First-principles data

PET-OMat-S (machine-learned potential) gives orthorhombic AuRh2Mg3 in Cmmm an average volume per atom of 15.9 Å³/atom.
PET-OMAD-S (machine-learned potential) predicts that hexagonal SnRh in P6_3/mmc (in the unit cell of RhBi) (remark: without LO-TO splitting) has a highest Γ-point phonon frequency of 182 cm^-1.
r²SCAN predicts that tetragonal InTaTi2 in P4/mmm has an incompressibility of 126 GPa.
r2SCAN+D3(BJ) gives monoclinic MoRe2S4SeTe in Cm a mass density of 7.617 g cm⁻³, a nearest-neighbor distance averaged over all atoms of 2.408 Å, a unit-cell parameter a of 12.75 Å, a unit-cell edge length b of 3.148 Å, a lattice constant c of 10.07 Å and a cell angle beta (conventional cell) of 119.9 °.
PBEsol0 gives Lu4Se3O4 in Amm2 (remark: doubtful: the k-mesh, or the interpolation on it, may be too coarse) a theoretical energy band gap of 2.58 eV.
HSE06+D3(BJ) gives orthorhombic Mo2VNbSe8 in Pmm2 a magnetic moment per atom of 0.14 μ_B/atom.
DFT-LDA gives monoclinic In5YO9 in Cm (remark: doubtful: it includes the strain energy of another functional's geometry) a ΔEf of -2.21 eV per atom.
GGA-PBEsol gives orthorhombic CuMgO2 in Cmme a density of states within about 0.4 eV of the Fermi energy of 0.276 states/eV per atom.
r2SCAN+rVV10 predicts that TiNiAl2 in Cmcm has a ΔEf of -0.54 eV per atom.
PET-OMAD-S (machine-learned potential) gives gamma-magnesium orthogermanate (under uniaxial strain of +3% in the [001] direction, other dimensions fixed) (remark: without LO-TO splitting) a highest Γ-point phonon frequency of 728 cm^-1. As measured, unstrained Mg2GeO4 (Fd-3m) has a highest zone-centre phonon of 777 cm⁻¹ (powder, Raman).
GW (G0W0@PBEsol) gives fluorite-type platinum dialuminide a theoretical energy band gap of 0.00 eV. Experimentally, it has a band gap of 0 eV (a metal, no gap).
HSE gives tetragonal In2Co2LaB in P4/mmm (remark: doubtful) an average volume per atom of 17.8 Å³/atom.
GGA-PBEsol predicts that Y2ZrScP2 in Immm (+0.8% biaxial strain in the (001) plane) (remark: without LO-TO splitting) has a highest Γ-point phonon frequency of 272 cm^-1.
WC gives LiCaIrH6 in F-43m a theoretical smallest valence-to-conduction band gap at the same k-point of 3.392 eV.
r²SCAN predicts that orthorhombic W2NbTiN4 in Pmm2 has an electron-phonon coupling strength λ of 0.666 and an electron mean free path at 300 K of 3.488 nm.
DFT-LDA gives cubic SnAg2Ca in Fm-3m (remark: doubtful: it includes the strain energy of another functional's geometry) a ΔEf of -0.38 eV per atom.